r2SCAN+SOC predicts that the (001) surface of orthorhombic ScAgSe2 [No. 19] (13.1 Å film) has an ionization energy of 6.07 eV.

DFT (r2SCAN) gives tetragonal Rb2SeF4Br2 [No. 139] a lattice constant a of 7.189 Å and a lattice constant c of 9.043 Å.

HSE12s predicts that a neutral Hf-site vacancy (site 2 of 2) in orthorhombic CaScHf2N4 [No. 74] (32-atom cell) has a density of states within about 0.4 eV of the Fermi level of 0.019 states/eV per atom.

SevenNet-l3i5 (machine-learned potential) gives a neutral Cu interstitial in trigonal TiPt4Se8Te2 [No. 156] (45-atom cell, from the pure elements) (remark: doubtful: it includes the strain energy of another functional's geometry) a defect formation energy of 0.27 eV.

EAM (force field) gives Ta6MoW4Co [Imm2] a shear modulus (Hill average) of 85.16 GPa, a Young's modulus (Hill average) of 225.3 GPa, a highest zone-centre vibration of the computed cell of 217.6 cm⁻¹, an energy of mixing from Ta6Mo5Co and Ta6W5Co in the Immm structure of 1.529 meV/atom, a Poisson's ratio (Hill average) of 0.323 and a longitudinal speed of sound in a polycrystal of 4.435 km/s.

PBEsol+DMFT predicts that an In-for-vanadium substitution in a sheet of HfZrVS6 (1 in 4) has a largest lasting moment of a d shell in the paramagnet of 0.803 μB and a largest instantaneous moment of a d shell of 1.775 μB.

r2SCAN+D3(BJ) gives a 2D sheet of monoclinic Bi2Sb4S3Te6 [No. 8] (2 layers) a hole mass (harmonic mean over directions) of 0.517 m_e.

HISS gives neutral Zr on the Sr site in cubic Sr2ZrAlO6 [No. 225] (30-atom cell) a density of states within about 0.4 eV of the Fermi level of 0.252 states/eV per atom.

DFT (r2SCAN) predicts that a neutral Pt vacancy in PtNiAgAl3 [P3m1] (24-atom cell, from the pure elements) has a defect formation energy of 1.27 eV.

OFR2 gives an In-for-Sn substitution (4-fold site) in orthorhombic La2Cu4AlSn3 [No. 21] (1 in 9) (remark: doubtful: it includes the strain energy of another functional's geometry) a substitution energy of 0.24 eV.

r2SCAN+rVV10 gives the (001) surface of orthorhombic HfCoSi2 [No. 63] (13.6 Å film) a work function of 4.54 eV.

DFT (r2SCAN) predicts that the (001) surface of tetragonal TiCo4Ge6 [No. 121] (12.7 Å film) has a surface energy of 1.41 J/m2.

DFT (r2SCAN) predicts that MnP-type platinum monosilicide has a lattice constant a of 5.612 Å, a lattice constant b of 3.613 Å and a lattice constant c of 5.948 Å. When it is measured, a = 5.577 Å (diffraction, on the paper's own axes).

hybrid DFT (HSE06) gives the (111) surface of cubic Sc6In2O [No. 225] (20.5 Å film) a density of states within about 0.2 eV of the Fermi level of 0.858 states/eV per atom.

HISS gives monoclinic AlB2NSb2 [No. 8] a calculated band gap of 0.00 eV.

hybrid DFT (HSE06) gives a (11-20)-oriented slab of MgYAu4Zn2 (about 9 Å thick) a density of states within about 0.2 eV of the Fermi level of 0.400 states/eV per atom.

DFT (r2SCAN) gives the (10-11) surface of rhombohedral Au2AgZn4 [No. 166] (3.7 Å film) a work function of 3.90 eV.

DFT (r2SCAN) predicts that the (10-10) surface of Y6GaSn2 [P-62m] (21.3 Å film) has a surface energy of 1.04 J/m2.

vdW-DF2 gives Bi substituting for Te in Cu3VSe2Te2 [Cmm2] (1 in 8) (remark: doubtful: it includes the strain energy of another functional's geometry) a substitution energy of 1.42 eV.

PBE0 predicts that InGa3P2As2 [R3m] has a calculated widest gap near the Fermi level of 1.679 eV and a calculated gap between filled and empty levels of 1.679 eV.

r2SCAN+rVV10 gives a Mn-for-Cu substitution (next to 10 Cu, 3 Ni and 1 Y) in triclinic YNi3Cu9 [No. 2] (1 in 18) a density of states within about 0.4 eV of the Fermi level of 0.495 states/eV per atom, a spin polarisation near the Fermi level of -8.00 %, a net spin moment of the cell of 4.454 μB and a largest spin moment on one atom of 3.896 μB.

hybrid DFT (HSE06) gives cubic VWMoRu [No. 216] a density of states within about 0.4 eV of the Fermi level of 0.751 states/eV per atom.

DD-RSH-CAM gives neutral As on the Ga site (site 2 of 3) in monoclinic Ga3P2As [No. 9] (36-atom cell) a calculated gap between filled and empty levels of 0.838 eV.

r2SCAN+SOC gives Ba substituting for Sr in Sr2MgPd3Ge4 [C222] (1 in 6) (remark: doubtful: it includes the strain energy of another functional's geometry) a substitution energy of 0.19 eV.

PET-MAD-S 1.6 (machine-learned potential) gives triclinic Y2Pt2Ga2Sn [No. 1] a volume of 20.1 Å³/atom.

r2SCAN+rVV10 predicts that neutral Hg on the S site (next to 3 Hg and 1 Zn) in monoclinic HgZn2SSe2 [No. 6] (24-atom cell, from the pure elements) has a defect formation energy of 2.45 eV.

PET-OMat-S+D3(BJ) (machine-learned potential) gives a 2D sheet of monoclinic W2MoS4Te2 [No. 8] (1 layer) an energy of formation of -0.57 eV/atom.

DFT-PBEsol predicts that the (100) surface of triclinic Sn2HgBi2 [No. 2] (13.2 Å film) has a calculated band gap of 0.00 eV.

DFT (r2SCAN) predicts that rocksalt indium(II) selenide [No. 225] has a bulk modulus of 58 GPa. Measurements on InSe (Fm-3m) find a bulk modulus of 51.2 GPa (rock-salt, high-pressure phase, equation of state extrapolated to zero pressure, powder XRD).

DFT (r2SCAN) gives the (10-10) surface of trigonal MgZn2O3 [No. 164] (10.4 Å film) a calculated band gap of 0.28 eV. In the lab, MgZn2O3 (alloy, P63mc) shows a band gap of 3.99 eV (film, optical transmission).

hybrid DFT (HSE06) predicts that orthorhombic HfPb5O8 [No. 66] (close pair) has a calculated widest gap near the Fermi level of 2.553 eV, a calculated gap between filled and empty levels of 2.553 eV and an interaction energy of the pair (negative for attraction) of -0.385 eV.

DFT (r2SCAN) gives rhombohedral TiTa5C3 [No. 146] a lattice constant a of 5.366 Å and a lattice constant c of 14.81 Å.